| formula | space group | case | functional | remark | V/N [Å³ per atom] | experiment |
|---|---|---|---|---|---|---|
| orthorhombic Fe₂Pt₂Ni₃ | Cmmm, No. 65 | under uniaxial strain of -0.5% in the [100] direction | DFT-PBEsol | - | 12.2 | - |
| monoclinic Co₃Ni₈ | C2/m, No. 12 | - | DFT-PBEsol | - | 10.4 | - |
| monoclinic Cu₂HgGeSeTe₃ | Cm, No. 8 | - | DFT-PBEsol | - | 26.7 | - |
| trigonal LiRhSe₂ | P3̄m1, No. 164 | - | WC | - | 17.7 | - |
| ZrAu3S4 | P-43m | - | PET-OMat-S (machine-learned potential) | - | 27.1 | - |
| tetragonal Mn₄Ru₂Pd₂CoNi₃ | I4mm, No. 107 | - | DFT-PBEsol | - | 12.4 | - |
| rhombohedral Al₆GaP₄As₃ | R3m, No. 160 | -0.8% biaxial strain parallel to (0001) | DFT-PBEsol | - | 21.2 | - |
| CaMnO2 | P4/mmm | - | MACE-MPA-0 (machine-learned potential) | not the ground state | 13.2 | - |
| bromoform (CHBr3) | P63 | at 1.5 GPa | rVV10 | - | 21.2 | - |
| tetragonal ScPb₂TaO₆ | I4/m, No. 87 | pressurized to 6 GPa | PET-OMAD-S (machine-learned potential) | - | 12.7 | - |
| rhombohedral TaTi₃V₆W₂ | R3m, No. 160 | - | SevenNet-l3i5 (machine-learned potential) | - | 15.6 | - |
| rhombohedral Sr₃Rh₇Cu₂ | R3̄m, No. 166 | pressurized to 10 GPa | PET-OMat-S (machine-learned potential) | - | 16.9 | - |
| orthorhombic Sn₃GeSi₂ | C222, No. 21 | - | GFN1-xTB (tight binding) | - | 27.8 | - |
| TaVS2Se2 | R3m | - | rev-vdW-DF2 | - | 19.4 | - |
| tetragonal CaIn₂As | P4/mmm, No. 123 | - | PET-MAD-S 1.6 (machine-learned potential) | - | 24.5 | - |
| Ni3In2Te2 | C2/m | - | PET-OMAD-S (machine-learned potential) | - | 19.0 | - |
| monoclinic Cd₄AsSe₂I | C2, No. 5 | - | MACE-MPA-0+D3(BJ) (machine-learned potential) | - | 31.1 | - |
| orthorhombic YbNiIn₂ | Cmcm, No. 63 | - | MACE-MPA-0 (machine-learned potential) | - | 21.6 | volume = 21.08 Å³/atom (diffraction) |
| LaAsO4 | I41/a | - | DFT-PBEsol | - | 13.1 | - |
| monoclinic Sr₂Sc₂O₅ | C2/m, No. 12 | - | DFT (r2SCAN) | - | 14.8 | - |
| rhombohedral CsKInBi | R3m, No. 160 | pressurized to 2 GPa | DFT-PBEsol | - | 37.5 | - |
| trigonal Pd₂In₃ | P3̄m1, No. 164 | - | DFT (r2SCAN) | - | 20.1 | - |
| triclinic GaAlSTeSe | P1, No. 1 | -0.5% biaxial strain parallel to (100) | DFT-PBEsol | - | 25.7 | - |
| cubic SrSnS₃ | Pm3̄m, No. 221 | - | DFT-PBEsol | - | 24.7 | - |
| trigonal In₅AlN₄P₂ | P3m1, No. 156 | under uniaxial strain of +1% in the [112̄0] direction | DFT (r2SCAN) | - | 17.7 | - |
| monoclinic Ga₄NP₂Sb | Pm, No. 6 | - | DFT-PBEsol | - | 19.5 | - |
| trigonal GeAs₄STe₆ | P3̄m1, No. 164 | +0.5% biaxial strain parallel to (0001) | r2SCAN+rVV10 | - | 26.9 | - |
| orthorhombic Pt₃Ag₅ | Cmmm, No. 65 | - | EAM (force field) | - | 15.6 | - |
| alpha-oxygen (O) | - | under uniaxial strain of -1% in the [010] direction | HSE06+D3 | doubtful: two programs disagree under rVV10 | 18.8 | - |
| tetragonal InGa₆P₇ | I4̄m2, No. 119 | +2% biaxial strain parallel to (110) | hybrid DFT (HSE06) | - | 21.5 | - |
| Zr3Sn3Ta2N2 | Fmmm | - | hybrid DFT (HSE06) | - | 18.2 | - |
| vacancy-ordered double perovskite rubidium hexachloroplatinate(IV) | Fm3̄m, No. 225 | +0.5% biaxial strain parallel to (001) | vdW-DF2 | - | 29.1 | unstrained Rb2PtCl6 (Fm-3m): volume = 26.81 Å³/atom (diffraction) |